ceria (CeO₂) by r2SCAN -> computed lowest direct bandgap 2.258 eV; vs lab value: smallest direct gap 3.37 eV (fluorite, powder, diffuse reflectance)